Simulation summary

[r²SCAN] BaW₂O₇ (space group P2₁/c): mean atomic volume = 15 Å³ per atom
[r2SCAN+U] CrMoF₆(112̄6) (space group R3̄): surface formation energy = 1.3 J/m²
[r²SCAN] MgRu (space group P2₁): mean atomic volume = 16 Å³ per atom
[r2SCAN+rVV10] Zr3CO4 (space group P-3m1): net magnetic moment μ = 0.0 μB per atom
[r2SCAN+rVV10] HgMoS2 (space group R3m): E_form = -0.7 eV/atom
[HSE] defect chalcopyrite ZnGa₂Te₄ (space group I4̄): theoretical VBM–CBM gap = 1.8 eV; vs experiment: band gap = 1.35 eV (defect chalcopyrite, 298 K, structure uncertain)
[r2SCAN+rVV10] MgGaAt₅ (space group C2/m): E_form = -0.6 eV/atom
[r²SCAN] CaReO3 (space group Pnma): theoretical VBM–CBM gap = 1.4 eV
[r²SCAN] Ca₄SnBi₄ (space group P2₁2₁2₁): E_form = -0.8 eV/atom
[r2SCAN+U+rVV10] Rb₄MnCl₆(101̄0) (space group R3̄c): surface formation energy = 0.3 J/m²
[r²SCAN] Zr2VCrAs2 (space group Pmc21): theoretical VBM–CBM gap = 0.0 eV
[HSE] SrGa₂Se₄ (space group I422): theoretical VBM–CBM gap = 2.8 eV
[r2SCAN+rVV10] HgBe₃O₄ (space group P6̄2c): calculated density = 6.18 g/cc, E_coh = 5.14 eV/atom, total DOS at the Fermi energy = 0.033 per eV per atom
[PBEsol+DMFT at 600 K with a fixed double counting, paramagnetic] Ti3Mn5Al (space group P63/mcm), double counting: fixed, bands: pbesol, kelvin: 600: PM-state E_gap (DMFT) = 0.0 eV, m*/m_DFT from DMFT = 1.40, linear specific-heat coefficient γ (DMFT, per f.u.) = 34.8 mJ/(mol K²), largest screened local moment along one axis from paramagnetic DMFT = 0.53 Bohr magnetons, largest DMFT instantaneous on-site magnetic moment (z component) = 2.08 Bohr magnetons
[HSE] Y₂FeMoO₆ (space group P2₁/c): theoretical VBM–CBM gap = 1.6 eV
[r2SCAN+rVV10] In₂S₃ (space group R3m): mean atomic volume = 24 Å³ per atom; vs experiment: In2S3 (R-3c): volume = 21.83 Å³/atom (diffraction)
[r²SCAN] ScRh₂As₂ (space group I4/mmm): relative surplus of electronic states immediately below the Fermi energy over those immediately above = -12 %, lesser of the two DOS values on either side of the Fermi level = 0.55 per eV per atom
[AMSET (on r2SCAN's bands)] MgZnGe₂As₄ (space group I4̄), light: sun, lifetime: 1, gap: HSE06, bands: semilocal: electron mobility in the cell = 4401.0 cm² V⁻¹ s⁻¹, μp in the cell = 438.4 cm² V⁻¹ s⁻¹
[r²SCAN] La5Ti4N10 (space group I4/mmm): shear modulus G = 66 GPa, elastic modulus = 173 GPa
[r2SCAN+U] MnHfN2 (space group P3m1): net magnetic moment μ = 0.0 μB per atom
[HSE] TlAgF₄ (space group C2/c): theoretical lowest direct bandgap = 1.29 eV, theoretical electronic band gap Eg with SOC included = 1.17 eV
[r2SCAN+rVV10] Cu5Te2F (space group P21/c): calculated density = 7.30 g/cc, decomposition energy (negative if stable) = 42 meV/atom, E_coh = 3.67 eV/atom, total DOS at the Fermi energy = 0.26 per eV per atom
[HSE] TiTa₃WB₅O₂₀ (space group I4₁md): mean atomic volume = 9 Å³ per atom
[r²SCAN] ScFeAs₂ (space group P3m1): maximum local magnetic moment = 3.20 Bohr magnetons, magnetisation μ0M = 0.00 T, magnitude of the spin polarization at the Fermi level = 0.00 %, FM stabilisation energy against the most favourable competing order = -254 meV per magnetic atom